Computed values

Within optB86b-vdW, orthorhombic Pb2SbNbO6 (space group No. 25) is found to have a calculated band gap of 0.00 eV.

A 2D sheet of ordered Hf0.5Zr0.5Se2 (+3% uniaxial strain along the shortest lattice vector, other dimensions fixed) was studied in DFT (LDA), where its calculated band gap equals 0.34 eV.

Within PBE+D4, a 2D sheet of Sb2Te3 (both in-plane lattice constants changed by +2%) is found to have a calculated band gap of 0.58 eV.

Ti3Hf2C2N3 (space group I4/mmm) (+2.4% biaxial strain in the (001) plane) was studied in LAK, where its calculated band gap equals 0.00 eV.

monoclinic AgCuAl (space group No. 12) ((001)-plane biaxial strain: +1.5%) was studied in r²SCAN+rVV10, where its calculated band gap equals 0.00 eV.

A 2D sheet of Bi3AsSe6 (uniaxial strain of +2.4% parallel to the shortest primitive vector) was studied in DFT (r2SCAN), where its calculated band gap equals 0.82 eV.

Within GW (G0W0 from PBE), trigonal Al3PAsSb (space group No. 156) (under 4 GPa pressure) is found to have a calculated band gap of 0.95 eV.

Measurements on unstrained LiO (P63/mmc) find an optical gap of 3.0 eV (powder, 295 K, UV/Vis diffuse reflectance). Within GW (G0W0 from PBE), hexagonal LiO (space group P63/mmc) (+1.6% uniaxial strain along [11-20]) is found to have a calculated band gap of 5.06 eV.

When LaFe4P12 (Im-3) is measured, the band gap is 0 eV (a metal, no gap). filled skutterudite LaFe4P12 was studied in MS2, where its calculated band gap equals 0.00 eV.

In the lab, Cd0.5Zn0.5Se (alloy, F-43m) shows a band gap of 2.1 eV (experimental value quoted from Adachi's 2009 compilation). Within DFT (LDA), rhombohedral ordered Cd0.5Zn0.5Se (space group No. 160) is found to have a calculated band gap of 0.55 eV.

Within GW (G0W0 from PBE), rhombohedral BaB2ZrO6 (space group No. 148) is found to have a calculated band gap of 6.65 eV.

In experiments on SnSSe (alloy, P-3m1), the band gap is 1.59 eV (nanostructure, diffuse reflectance). monoclinic SnSSe (space group No. 12) was studied in HSEsol, where its calculated band gap equals 1.33 eV.